Computed values

We ran PBEsol on cubic Sr2NiMoO6 and found that its magnetization M is 0.2 Bohr magnetons per atom.

When rocksalt NaF (biaxially strained by +1% in the (111) plane) is calculated with PET-OMat-S+D3(BJ) (machine-learned potential), the average volume per atom is 12 Å^3/atom. Experimentally, unstrained NaF (Fm-3m) has a volume of 12.49 Å³/atom (341 K, diffraction).

When Na2NiO2 in Cmc2_1, no. 36 is calculated with PBEsol, the average volume per atom is 12 Å^3/atom. Experiment gives it a volume of 11.84 Å³/atom (diffraction).

When CdO in Fm-3m, no. 225 is calculated with PBEsol (remark: doubtful), the density of states N(E) averaged over approximately EF ± 0.2 eV is 0.048 states/eV per atom, the single-crystal elastic constant C11 is 214.1 GPa and the single-crystal elastic constant C12 is 111.7 GPa.

We ran PBEsol on LaPdCdCu in F-43m and found that its lattice parameter a is 6.854 Å, its ρ is 8.691 g/cm^3 and its nearest-neighbor distance averaged over all atoms is 2.968 Å.

When chalcopyrite AgInSe2 in I-42d, no. 122 is calculated with PBE, the single-crystal elastic constant C44 is 19.68 GPa, the ν (Hill average) is 0.358, the polycrystalline longitudinal sound velocity is 3.406 km/s, the aggregate shear-wave velocity VS is 1.600 km/s and the θD from the mean sound velocity is 174.6 K. Experiment gives it a longitudinal speed of sound of 3.3 km/s (by ultrasonic resonance interference, on a polycrystal), a transverse speed of sound of 1.515 km/s (tetragonal chalcopyrite, ceramic, ultrasonic resonance interference) and a Debye temperature of 138 K (chalcopyrite, single crystal).

We ran HSE06 on a free-standing 2D crystal of Cu2WS4 (uniaxial ΔL/L0 = +2% along the in-plane direction orthogonal to a shortest lattice vector) and found that its ionisation energy is 6.5 eV.

We ran PBE on Sc3GaN4 in R-3m and found that its θD from the mean sound velocity is 715.2 K.

We ran PBE on SnSi3 in P-4m2 (on the lattice of Si3Ge) (remark: without LO-TO splitting) and found that its highest-frequency Γ mode without LO–TO splitting is 517 cm-1.

When In3GaAl2N6 in P3m1, no. 156 (+1.6% [11-20] uniaxial strain, lateral dimensions fixed) is calculated with PET-OMat-S (machine-learned potential), the strain energy per atom is 2.641 meV per atom and the uniaxial stress (tension positive) is 3.826 GPa.

We ran r2SCAN+SOC on La2Mg17 in R-3m, no. 166 (remark: doubtful: it includes the strain energy of another functional's geometry) and found that its formation energy is -0.1 eV atom⁻¹.

When LiLaHfTiO6 in F-43m, no. 216 is calculated with r2SCAN, the formation energy is -3.4 eV atom⁻¹.